DFT results

When SrZn2P2 (P-3m1) is measured, the optical gap is 1.7 eV (an indirect gap, at an unstated temperature, from a diffuse-reflectance Tauc plot, on a powder). With PBEsol, we obtain for SrZn2P2 [P-3m1] (+1.5% shear strain between [11-20] and [0001]) a theoretical energy band gap of 0.69 eV.
With PBEsol, we obtain for calcium titanium chloride (CaTiCl5) [C2/c] (uniaxial ε_[001] = +1.5%, ε⊥ = 0) a mean distance to the closest neighbouring atom of 2.429 Å, a min. Ti–1NN distance of 2.337 Å and a maximum distance from Ti to its first-shell neighbors of 2.442 Å.
Calculations on cobalt tin antimonide (CoSnSb2) [R3m] with PET-OMat-S (machine-learned potential) yield a C44 of 1.94 GPa and a Hill-averaged Poisson ratio of 0.444.
In experiments on unstrained SiC (4H, P63mc), the electronic permittivity is 6.78 (along c). Calculations on 4H-carborundum (-1.6% equibiaxial strain in (0001)) with PBEsol yield a frequency of the lowest Γ-point optical mode (negative values denote imaginary frequencies) of 188.0 cm^-1 and an average high-frequency dielectric constant of 7.157.
With PBEsol, we obtain for ScInGaN3 [Cm] an E_f of -0.76 eV/atom.
In the lab, LiCl (Fm-3m) shows a highest zone-centre phonon of 201 cm⁻¹ (film, far-infrared transmission). Calculations on rocksalt lithium chloride [Fm-3m] with PBE+D4 (remark: without LO-TO splitting) yield an ω_max(Γ) of 196 cm^-1.
Calculations on hexagonal Ag2O [P-3m1] (+1% uniaxial strain along [11-20]) with r2SCAN yield an electronic density of states at the Fermi level N(EF) of 0.617 states/eV per atom, an average electron speed at the Fermi level of 3.755 10⁵ m/s, an energy relative to the unstrained structure of 0.199 meV per atom and a σ_uniaxial (tensile > 0) of 0.434 GPa.
With PBE+U, we obtain for lithium strontium cobalt oxide (LiSr2Co3O6) [Fmmm] a net spin moment of 0.00 μB per atom.
With SevenNet-l3i5 (machine-learned potential), we obtain for InGa3Al2P6 [Pm] a bulk modulus K of 72 GPa.
Calculations on tantalum niobium carbide (TaNbC2) [P4/mmm] (uniaxially strained by +0.75% along [110]) with r2SCAN yield a mean ε_trans of -0.162 %.
Calculations on Cd2SSe [P3m1] (+0.5% equibiaxial strain in (0001)) with PBE+D4 yield a harmonic mean of the directional hole effective masses of 0.252 m_0, an energy relative to the unstrained structure of 0.375 meV per atom and an average of the two in-plane principal stresses (tension taken as positive) of 0.418 GPa.
With r2SCAN+D3(BJ), we obtain for WSTe [Pm] (uniaxially strained by -3% along [010]) a cell length a of 5.941 Å, a b of 3.232 Å, a lattice constant c of 13.74 Å, a theoretical density of 8.649 g cm⁻³, a mean distance to the closest neighbouring atom of 2.527 Å and a min. W–1NN distance of 2.387 Å.